Simulation summary

L12 ZrIr3 (No. 221) by LDA => density of states within about 0.2 eV of the Fermi energy 0.677 states/eV per atom, ⟨vF⟩ 5.324 10⁵ m/s
fcc Ca (Fm-3m), -1% biaxial strain in the (111) plane by AM05 => density of states within about 0.2 eV of the Fermi energy 1.270 states/eV per atom, ⟨vF⟩ 3.641 10⁵ m/s, intraband plasma frequency ωp (isotropic average) 4.040 eV, bare in-plane plasma frequency ωp,ab 4.072 eV, ħω_p,c 3.976 eV, orientationally averaged ρλ figure of merit 11.74 10⁻¹⁶ Ω m²
tetragonal strontium nickel germanide SrNi2Ge2 (No. 139) by r²SCAN => density of states within about 0.2 eV of the Fermi energy 0.580 states/eV per atom
rock-salt TaC, (001) biaxial strain, ε∥ = +1.6%, ε⊥ = 0 by LDA => density of states within about 0.2 eV of the Fermi energy 0.323 states/eV per atom, ⟨vF⟩ 9.361 10⁵ m/s, intraband plasma frequency ωp (isotropic average) 8.139 eV, bare in-plane plasma frequency ωp,ab 8.124 eV, ħω_p,c 8.170 eV, orientationally averaged ρλ figure of merit 7.027 10⁻¹⁶ Ω m² [experiment: unstrained TaC (Fm-3m): plasma energy = 7.9 eV (fit to optical phase data)]
hexagonal silver barium arsenide AgBaAs (No. 187) by LDA => density of states within about 0.2 eV of the Fermi energy 0.230 states/eV per atom, ⟨vF⟩ 2.014 10⁵ m/s
hexagonal Pb-Hg compound PbHg2 (No. 191), fixed NaHg2 cell by WC => density of states within about 0.2 eV of the Fermi energy 0.356 states/eV per atom, ⟨vF⟩ 10.55 10⁵ m/s
tetragonal Ti-Cu-Ga compound Ti2CuGa (No. 139), fixed Ti2CuAl cell by PBE => density of states within about 0.2 eV of the Fermi energy 1.054 states/eV per atom, ⟨vF⟩ 3.447 10⁵ m/s, near-EF spin polarization -8.46 %, maximum spin magnetic moment on a single atom 0.281 μB
trigonal Au-Pd-In compound AuPd2In (No. 164), fixed AuAg2In cell by PBE => density of states within about 0.2 eV of the Fermi energy 0.522 states/eV per atom, ⟨vF⟩ 5.663 10⁵ m/s
tetragonal Ir-Ag-Cu compound IrAgCu2 (No. 123) by PBE => density of states within about 0.2 eV of the Fermi energy 0.580 states/eV per atom, ⟨vF⟩ 5.108 10⁵ m/s
Ga (Cmce), at 20 GPa by r²SCAN => density of states within about 0.2 eV of the Fermi energy 0.129 states/eV per atom, intraband plasma frequency ωp (isotropic average) 5.509 eV, orientationally averaged ρλ figure of merit 22.00 10⁻¹⁶ Ω m²
YAg (Pm-3m) by LDA => density of states within about 0.2 eV of the Fermi energy 0.661 states/eV per atom, ⟨vF⟩ 5.448 10⁵ m/s
purple plague (AuAl2) (Fm-3m), at 5 GPa by r²SCAN => density of states within about 0.2 eV of the Fermi energy 0.288 states/eV per atom, ⟨vF⟩ 11.26 10⁵ m/s, intraband plasma frequency ωp (isotropic average) 7.787 eV, orientationally averaged ρλ figure of merit 10.00 10⁻¹⁶ Ω m²